Within PBEsol, an Ag-on-Ru substitution in Al3Ru2 (space group #139) (substitution level 1/10) is found to have a substitutional energy of 1.41 eV.
Within PBEsol+DMFT, Al6CoGe2 (space group #189) is found to have a largest persistent d-electron local moment in the paramagnet of 0.030 μ_B, a largest instantaneous d-shell magnetic moment of 1.302 μ_B and a quasi-particle mass in units of the bare band mass of 1.039.
the (100) Hg2S4SeZn3 surface (space group #119) (film 5.9 angstroms in thickness) was studied in r²SCAN, where its E_surf equals 0.42 J/m².
As measured, RhGe (Pnma) has a = 5.7, b = 3.25, c = 6.48 Å (diffraction, on the paper's own axes) and a density of 9.7 g/cm³ (calculated from X-ray cell). orthorhombic rhodium monogermanide was studied in PBEsol, where its a-axis lattice constant equals 5.672 Å, its b lattice parameter equals 3.257 Å, its lattice constant c equals 6.455 Å, its D_calc equals 9.775 g/cm³, its average distance from each atom to its closest neighbor equals 2.463 Å and its smallest interatomic separation equals 2.463 Å.
A neutral Pd-on-Zr antisite in PdSi2Zr2 (space group #127) (40 atoms/cell) was studied in HISS (remark: doubtful: the average over energy may be far from the value at the Fermi level itself, and can even change the other way), where its average DOS within approximately ±0.4 eV of the Fermi level equals 0.286 states/eV per atom.
Within HISS, the (110) SnZr8 surface (space group #139) (film 20.4 angstroms in thickness) is found to have a computed band-gap energy of 0.00 eV.
Within PBEsol, the (100) CaCu2GeSe4 surface (space group #121) (film 12.2 angstroms in thickness) is found to have an E_vac − E_CBM of 3.94 eV.
Within TM, a neutral interstitial H atom in MnO6V2Zr (space group #146) (40 atoms/cell) is found to have a net spin magnetisation per cell of 2.999 μ_B and a largest atomic spin magnetic moment of 4.347 μ_B.
Within PBEsol, the (100) BaGe2MgPt surface (space group #119) (film 6.6 angstroms in thickness) is found to have an average DOS within approximately ±0.2 eV of the Fermi level of 0.581 states/eV per atom.
Within MACE-MPA-0 (machine-learned potential), CoFe3Ni6Pt2 (space group #6) is found to have a GH of 88.08 GPa, a Hill Young's modulus EH of 230.1 GPa, a maximum phonon frequency at Γ (simulation cell) of 242.8 1/cm, a mixing energy relative to FePtNi2 and FeCoNi2 in the Pm structure of 2.041 meV per atom, a Poisson's ratio (Voigt–Reuss–Hill average) of 0.306 and a polycrystalline P-wave velocity of 5.333 km s⁻¹.
Within PBEsol, the (100) Ag2InZn surface (space group #139) (film 8.3 angstroms in thickness) is found to have a WF of 4.37 eV.
the (11-20) nickel monotelluride surface (space group #160) (film 10.3 angstroms in thickness) was studied in HSE06 (remark: doubtful: it includes the strain energy of another functional's geometry), where its E_surf equals 0.35 J/m².
Within r2SCAN+SOC, the (100) Ag8Ge surface (space group #139) (film 12.9 angstroms in thickness) (remark: doubtful: it includes the strain energy of another functional's geometry) is found to have an E_surf of 1.02 J/m².
Within SevenNet-l3i5 (machine-learned potential), Au3InSn (space group #59) is found to have a V/N of 22.0 Å³/atom.
BaAl2O4 (space group P21/m) was studied in r²SCAN (remark: doubtful), where its electron effective mass m* equals 1.48 mₑ.
A Zn-on-Pt substitution in PtTe (space group #166) (substitution level 1/14) was studied in r²SCAN, where its average DOS within approximately ±0.4 eV of the Fermi level equals 0.436 states/eV per atom.